1. tetragonal tantalum molybdenum carbide (Ta4MoC4) (I4/m): DFT-r2SCAN a-axis lattice constant 6.939 angstrom, c lattice constant 4.446 angstrom, ρ 13.46 g/cc, average nearest-neighbour interatomic distance 2.136 angstrom
2. alpha-PbO2-type SnO2 (Pbcn), +1.6% biaxial strain in the (001) plane: DFT-r2SCAN a-axis lattice constant 4.808 angstrom, unit-cell edge length b 5.835 angstrom, c lattice constant 5.170 angstrom, ρ 6.902 g/cc, average nearest-neighbour interatomic distance 2.050 angstrom, shortest O–neighbor distance in the first coordination shell 2.050 angstrom [experiment: SnO2 (Pbcn): a = 4.714, b = 5.727, c = 5.214 Å (powder, X-ray diffraction, on the paper's own axes); unstrained SnO2 (cassiterite, P42/mnm): density = 6.993 g/cm³]
3. tetragonal BSi2P (I-42d): DFT-HSE06 a-axis lattice constant 4.957 angstrom, c lattice constant 9.847 angstrom, ρ 2.689 g/cc, average nearest-neighbour interatomic distance 2.081 angstrom, shortest B–neighbor distance in the first coordination shell 2.011 angstrom, d_max from B to its first coordination shell 2.011 angstrom
4. tetragonal beryllium cadmium telluride (Be4CdTe5) (I-4m2), -1.6% uniaxial strain along [001]: DFT-HSE06 a-axis lattice constant 4.096 angstrom, c lattice constant 29.16 angstrom, ρ 5.340 g/cc, average nearest-neighbour interatomic distance 2.484 angstrom, shortest Be–neighbor distance in the first coordination shell 2.443 angstrom, d_max from Be to its first coordination shell 2.462 angstrom
5. InAlSe2 (Cc): DFT-r2SCAN a-axis lattice constant 9.669 angstrom, unit-cell edge length b 9.396 angstrom, c lattice constant 6.456 angstrom, ρ 4.527 g/cc, average nearest-neighbour interatomic distance 2.520 angstrom, β (conventional cell) 131.4 °
6. rhombohedral palladium tin fluoride (PdSnF6) (R-3), +0.75% biaxial strain in the (0001) plane: DFT-r2SCAN (remark: doubtful: two programs disagree under PBEsol) a-axis lattice constant 5.314 angstrom
7. WInO4 (Cmmm), +2% biaxial strain in the (001) plane: DFT-r2SCAN a-axis lattice constant 6.904 angstrom, unit-cell edge length b 7.137 angstrom, c lattice constant 2.994 angstrom, ρ 8.164 g/cc, average nearest-neighbour interatomic distance 1.989 angstrom, shortest In–neighbor distance in the first coordination shell 2.151 angstrom
8. monoclinic HfSn2S4Se2 (Cm): r²SCAN+D3(BJ) a-axis lattice constant 19.33 angstrom, unit-cell edge length b 3.698 angstrom, c lattice constant 6.069 angstrom, ρ 5.375 g/cc, average nearest-neighbour interatomic distance 2.571 angstrom, β (conventional cell) 90.68 °
9. rhombohedral gold tin antimonide (AuSn2Sb) (R-3m), +1% biaxial strain in the (0001) plane: DFT-r2SCAN a-axis lattice constant 4.239 angstrom, c lattice constant 19.97 angstrom, ρ 8.915 g/cc, average nearest-neighbour interatomic distance 2.913 angstrom, shortest Au–neighbor distance in the first coordination shell 2.863 angstrom, d_max from Au to its first coordination shell 2.863 angstrom
10. InGaAlAs3 (Pmm2): DFT-r2SCAN a-axis lattice constant 4.109 angstrom, unit-cell edge length b 12.34 angstrom, c lattice constant 5.815 angstrom, ρ 4.913 g/cc, average nearest-neighbour interatomic distance 2.486 angstrom
11. monoclinic Ba4Mg2BiAsSb2 (Pm): DFT-PBEsol a-axis lattice constant 8.677 angstrom, unit-cell edge length b 4.846 angstrom, c lattice constant 8.761 angstrom, ρ 5.277 g/cc, average nearest-neighbour interatomic distance 3.037 angstrom, β (conventional cell) 106.0 °
12. cubic TeF6 (Im-3m), at 8 GPa: HSE06+D3 a-axis lattice constant 5.814 angstrom, ρ 4.082 g/cc, average nearest-neighbour interatomic distance 1.807 angstrom, average distance from the Te site to its 6 nearest neighbors 1.807 angstrom [experiment: TeF6 (phase not stated) at ambient pressure: density = 4.006 g/cm³ (82 K)]
13. orthorhombic Cd3S2Se (Cmc21): DFT-r2SCAN a-axis lattice constant 12.67 angstrom, unit-cell edge length b 7.309 angstrom, c lattice constant 6.867 angstrom, ρ 5.017 g/cc, average nearest-neighbour interatomic distance 2.564 angstrom, avg. distance from Se to its 4 NNs 2.653 angstrom
14. triclinic intermetallic V2Al3 (P-1): DFT-PBEsol a-axis lattice constant 3.349 angstrom, unit-cell edge length b 4.869 angstrom, c lattice constant 4.943 angstrom, ρ 4.265 g/cc, average nearest-neighbour interatomic distance 2.585 angstrom, avg. distance from Al to its 12 NNs 2.755 angstrom
15. rhombohedral indium aluminum nitride (InAl6N7) (R3m), -0.5% uniaxial strain along [0001]: DFT-r2SCAN a-axis lattice constant 3.149 angstrom, c lattice constant 54.17 angstrom, ρ 4.014 g/cc, average nearest-neighbour interatomic distance 1.893 angstrom, shortest Al–neighbor distance in the first coordination shell 1.851 angstrom, d_max from Al to its first coordination shell 1.919 angstrom
16. Cu2CdSnSe2Te2 (Fmm2): DFT-r2SCAN a-axis lattice constant 8.556 angstrom, unit-cell edge length b 8.588 angstrom, c lattice constant 11.90 angstrom, ρ 5.857 g/cc, average nearest-neighbour interatomic distance 2.529 angstrom, avg. distance from Se to its 4 NNs 2.551 angstrom
17. Cs2AgAuTe2 (P-6m2), +1% uniaxial strain along [0001]: DFT-r2SCAN a-axis lattice constant 4.792 angstrom, c lattice constant 11.36 angstrom, ρ 6.074 g/cc, average nearest-neighbour interatomic distance 3.165 angstrom, shortest Te–neighbor distance in the first coordination shell 2.766 angstrom, d_max from Te to its first coordination shell 2.766 angstrom
18. rhombohedral lead tin sulfide (PbSnS2) (R-3m), +1% biaxial strain in the (0001) plane: DFT-r2SCAN a-axis lattice constant 4.211 angstrom, c lattice constant 20.20 angstrom, ρ 6.264 g/cc, average nearest-neighbour interatomic distance 2.942 angstrom, shortest Sn–neighbor distance in the first coordination shell 2.926 angstrom, d_max from Sn to its first coordination shell 2.926 angstrom [experiment: PbSnS2 (teallite, Pnma): density = 6.36 g/cm³ (measured on mineral)]
19. orthorhombic rubidium gold bromide (Rb3AuBr2) (Immm): DFT-r2SCAN a-axis lattice constant 4.896 angstrom, unit-cell edge length b 6.939 angstrom, c lattice constant 14.76 angstrom, ρ 4.060 g/cc, average nearest-neighbour interatomic distance 3.458 angstrom, avg. distance from Rb to its 6 NNs 3.470 angstrom
20. Mo2P3 (P-6m2), +2.25% biaxial strain in the (0001) plane: DFT-r2SCAN a-axis lattice constant 3.386 angstrom, c lattice constant 8.104 angstrom, ρ 5.879 g/cc, average nearest-neighbour interatomic distance 2.336 angstrom, shortest Mo–neighbor distance in the first coordination shell 2.420 angstrom, d_max from Mo to its first coordination shell 2.486 angstrom
21. rhombohedral hafnium indium carbide (Hf2InC) (R3m): DFT-r2SCAN a-axis lattice constant 3.306 angstrom, c lattice constant 22.33 angstrom, ρ 11.40 g/cc, average nearest-neighbour interatomic distance 2.481 angstrom [experiment: Hf2InC (P63/mmc): density = 11.57 g/cm³ (theoretical density from lattice parameters)]
22. monoclinic Li2HgSiS2Se2 (C2): DFT-r2SCAN a-axis lattice constant 12.48 angstrom, unit-cell edge length b 5.636 angstrom, c lattice constant 5.620 angstrom, ρ 4.340 g/cc, average nearest-neighbour interatomic distance 2.300 angstrom, β (conventional cell) 115.9 °
23. rhombohedral Al4C3, -1.5% uniaxial strain along [1-100]: DFT-r2SCAN a-axis lattice constant 3.301 angstrom, c lattice constant 24.96 angstrom, ρ 3.014 g/cc, average nearest-neighbour interatomic distance 1.953 angstrom, shortest C–neighbor distance in the first coordination shell 1.914 angstrom, d_max from C to its first coordination shell 2.172 angstrom [experiment: unstrained Al4C3 (D71, R-3m): density = 2.95 g/cm³; unstrained Al4C3 (R-3m): a = 3.33, c = 24.89 Å (X-ray diffraction)]
24. trigonal Al3AsSb2 (P3m1), at 0.5 GPa: DFT-r2SCAN a-axis lattice constant 4.244 angstrom, c lattice constant 10.40 angstrom, ρ 4.087 g/cc, average nearest-neighbour interatomic distance 2.560 angstrom, shortest As–neighbor distance in the first coordination shell 2.461 angstrom, d_max from As to its first coordination shell 2.553 angstrom